Compound	Symmetry	Case	Method	Remark	Calculated energy band gap [eV]	observed
Ga3Al2P5	R3m	-	DFT-HSE06	-	2.28	-
trigonal Hf3Zr2S6Se4	P3m1	at 0.5 GPa	HSE06+D3(BJ)	-	0.70	-
rocksalt InSe	-	+1% uniaxial strain along [001]	DFT-HSE06	-	0.00	unstrained InSe (ε and β): band gap 1.25 eV (298 K, direct, approximate)
orthorhombic CaNiS2	Cmcm	-	DFT-PBEsol	-	0.00	-
CuAlGaO4	Imma	-	DFT-r2SCAN	-	0.00	CuAlGaO4 (phase not stated): band gap 1.87 eV
ZrHf2SSe5	P3m1	at 1 GPa	TASK	-	1.12	-
tetragonal HfTiWPd	P4mm	on the lattice of HfTiNbPd	HISS+SOC	-	0.00	-
monoclinic Al4GeO8	C2/m	+2% uniaxial strain along [100], other dimensions held	DSH	-	7.87	-
rhombohedral AuGaSe2	R-3m	-	DFT-HSE06	-	0.75	-
orthorhombic MoSiC2	Pmn2_1	-	DFT-HSE06	-	0.00	-
monoclinic La4Se3SCl4	Pm	-1.2% biaxial strain in the (001) plane	M08-HX	-	4.40	-
perovskite LaScO3	-	+1.6% biaxial strain in the (001) plane	DFT-HSE06	-	5.86	unstrained LaScO3 (Pnma): band gap 6.0 eV (onset of optical conductivity)
rhombohedral beta-CuCNS	-	-	DFT-HSE06	-	3.42	band gap 3.6 eV (beta, hexagonal (rhombohedral), powder, UV-visible absorption)
In5GaN6	P2/m	-	DFT-HSE06	-	1.01	-
tetragonal Ce3Ni2O6	I4/mmm	-	DFT-HSE06	-	0.00	-
BaPd2Sn2	C2/m	+0.8% uniaxial strain along [100]	DFT-HSE06	-	0.00	-
cubic KSrAs	F-43m	-	QSGW	-	2.30	-
orthorhombic Sn	Fmmm	-	BEEF-vdW	-	0.00	Sn (α): band gap 0.0 eV (0 K, direct)
BaTlSe6I	P-6m2	-	WC	-	0.00	-
Ba2MgCd3Ge4	C222	-	vdW-DF3-opt1	-	0.00	-
La3In2	I4/mmm	-	DFT-HSE06	-	0.00	-
tetragonal V5RhSi2	P-4m2	-	HISS	-	0.00	-
rhombohedral Co3Ag3O4	R-3m	-	DFT-HSE06	not the ground state	0.00	-
wurtzite CdSe	P63mc	+3.38% shear strain between [1-100] and [0001]	r2SCANh	-	1.59	unstrained CdSe (P63mc): band gap 1.74 eV (300 K)